Computed values

r²SCAN run on Sc3ZnAl2 [P4/mmm], +3% biaxial strain parallel to (110), zero out-of-plane strain (remark: without LO-TO splitting) finished: highest zone-center phonon frequency = 267 cm⁻¹
PET-OMAD-S (machine-learned potential) run on BaAg2Si2 [I4/mmm], with the lattice vectors of BaAg2Ge2 (remark: without LO-TO splitting) finished: highest zone-center phonon frequency = 322 cm⁻¹
r2SCAN+rVV10 run on Co2Ir2Ni [Cm] finished: net magnetic moment = 1.12 μB per atom
r²SCAN run on Zr4CuSnC2 [P-6m2] finished: volume = 17.0 Å³ per atom
HSE06+D3(BJ) run on ZrS2 (zirconium disulfide) [P63mc] finished: theoretical band gap = 1.77 eV [experiment: ZrS2 (1T octahedral layered, P-3m1): band gap 1.68 eV]
r²SCAN run on LiTaNb2O8 [Cm] finished: density = 5.210 g/cm³, mean distance to the nearest neighbour = 1.877 Å, lattice constant a = 12.97 Å, lattice constant b = 3.832 Å, lattice constant c = 6.768 Å, β of the conventional cell = 108.0 °
evGW0@r2SCAN run on Al5C3N [P63mc], +3% biaxial strain parallel to (10-10), zero out-of-plane strain finished: theoretical smallest direct gap = 2.534 eV
TM run on Ti4GaO2S [P-6m2] finished: density of states within about 0.2 eV of the Fermi level = 0.675 states/eV per atom
HSE06 run on LiNi2P2 [I4/mmm] finished: theoretical band gap = 0.00 eV
vdW-DF run on Hf2SnS4Se2 [P-3m1] finished: lowest optical phonon at the zone centre (negative if imaginary) = 14.33 cm⁻¹
PBEsol run on WNb2Al9 [Fmmm] finished: elastic Debye temperature = 565.6 K
r2SCAN+SOC run on YTaN2 [P63/mmc] finished: density of states within about 0.2 eV of the Fermi level = 0.023 states/eV per atom
LAK run on Na2PbZnF6 [Fm-3m] finished: hole mass (harmonic mean over directions) = 0.855 m_e
HSE06 run on InGaPSb [Pmm2] finished: theoretical band gap = 0.63 eV
PET-OMAD-S (machine-learned potential) run on Sc2Se2Te [Immm] finished: volume = 25.7 Å³ per atom
PET-OMat-S (machine-learned potential) run on TaRuCoCu [F-43m] finished: formation energy = -0.07 eV per atom
r²SCAN run on CaBi [P63/mmc], (0001) in-plane biaxial strain of -1.6% (remark: doubtful) finished: energy relative to the unstrained cell = 4.806 meV/atom
WC run on ZrTaAlC [Cm] finished: density of states within about 0.4 eV of the Fermi level = 0.354 states/eV per atom
r²SCAN run on PtCu3 [R-3m] finished: formation energy = -0.07 eV per atom [experiment: PtCu3 (Pm-3m): formation enthalpy -43.19 kJ/mol (powder, direct synthesis calorimetry)]
HSE06 run on CuGaSSe [I212121] finished: theoretical smallest direct gap = 1.743 eV [experiment: CuGaSSe (I-42d): optical gap 1.92 eV (temperature not clearly stated, probably 77 K, absorption)]
PBEsol run on HgBe3S2Se2 [Pmm2], +1.6% biaxial strain in the (001) plane finished: lowest optical phonon at the zone centre (negative if imaginary) = 36.09 cm⁻¹, mean electronic relative permittivity = 6.962, long-wavelength refractive index (mean over directions) = 2.639
HSE06 run on Sr2ScAgO4 [P4/mmm], with the lattice vectors of Ba2ScAgO4 finished: theoretical band gap = 3.26 eV
r2SCAN+rVV10 run on Na2MgTiSe4 [I-4], at p = 1 GPa (remark: doubtful: it relaxed to a cell whose proportions differ from the given one's by over 8%) finished: volume = 26.7 Å³ per atom
PBEsol run on Mg3CdHg2S6 [C2/m] finished: lowest optical phonon at the zone centre (negative if imaginary) = 39.33 cm⁻¹